Calculated properties

Calculations on Ca4Zn2SbAsBi2 [Cm] with r2SCAN meta-GGA yield a mass per unit volume of 5.455 g/cm³, a mean distance to the closest neighbouring atom of 2.869 Å, a unit cell dimension a of 17.23 Å, a unit-cell parameter b of 4.498 Å, a unit-cell edge length c of 7.114 Å and a ∠(a, c) of the conventional cell of 90.16 degrees.
Calculations on indium gallium aluminum antimonide (In2Ga2AlSb5) [R3m] with r2SCAN meta-GGA yield a softest optical mode frequency at q = 0 (negative if unstable) of 28.59 1/cm.
Calculations on MgMnPt4Au2N2 [I4/mmm] (on the lattice of MgMnNi4Au2N2) with PET-OMat-S (machine-learned potential) (remark: without LO-TO splitting) yield a highest-frequency Γ mode without LO–TO splitting of 910 1/cm.
With r2SCAN meta-GGA, we obtain for Ba2SrNa [P4mm] (remark: doubtful) an ω_p ∥ c of 1.565 eV.
Calculations on magnesium palladium phosphide (MgPd5P) [P4/mmm] with r2SCAN meta-GGA yield a heat of formation of -0.61 eV/atom.
With r2SCAN meta-GGA, we obtain for the Li-Ga compound Li2Ga [Cmcm] (-2% uniaxial strain along [010]) a volume of 15.1 Å3/atom. Experimentally, unstrained Li2Ga (Cmcm) has a volume of 15.83 Å³/atom (diffraction).
Calculations on the Rh-Mg-In compound Rh2MgIn [P4/mmm] with DFT (PBEsol) yield an elastic constant C13 of 108.4 GPa, an elastic constant C33 of 230.1 GPa, an elastic constant C44 of 94.47 GPa, a Poisson's ratio (Voigt–Reuss–Hill average) of 0.275, a polycrystalline P-wave velocity of 5.237 km s⁻¹ and an aggregate shear-wave velocity V_S of 2.919 km s⁻¹.
With HSE06 hybrid DFT, we obtain for MgHg2ZnS4 [I-42m] a volume of 23.5 Å3/atom.
Calculations on ordered In0.5Ga0.5P [Cmmm] (at 3 GPa) with N12 yield a calculated minimum direct band gap of 1.402 eV. As measured, In0.5Ga0.5P (alloy, F-43m) at ambient pressure has a band gap of 1.9 eV (295 K).
Calculations on SrAg5 [P6/mmm] (+1.5% biaxial strain in the (11-20) plane) with r2SCAN meta-GGA yield a volume of 21.9 Å3/atom. Experiment gives unstrained SrAg5 (P6/mmm) a volume of 21.47 Å³/atom (diffraction).
Calculations on cesium sodium titanium oxide (CsNaTiO3) [Cmcm] with r²SCANh yield a calculated VBM–CBM gap of 4.87 eV.
With DFT (PBEsol), we obtain for indium niobium telluride (In3NbTe2) [I4/mmm] (remark: without LO-TO splitting) a highest-frequency Γ mode without LO–TO splitting of 226 1/cm.
With MS2, we obtain for lanthanum gallium germanide (LaGaGe) [P6/mmm] a heat of formation of -0.79 eV/atom.
Calculations on calcium palladium ruthenium germanide (CaPdRuGe2) [I-4m2] with HISS yield a DOS near E_F (about ±0.2 eV) of 0.216 states/eV per atom.
With WC, we obtain for sodium gallium arsenide (NaGaAs) [C2/m] a softest optical mode frequency at q = 0 (negative if unstable) of 79.47 1/cm.
With SevenNet-l3i5 (machine-learned potential), we obtain for Si5C3 [I-42m] (+3% uniaxial strain along [001], other dimensions held) an energy relative to the unstrained structure of 7.714 meV atom⁻¹ and a uniaxial tensile stress (negative in compression) of 6.450 GPa.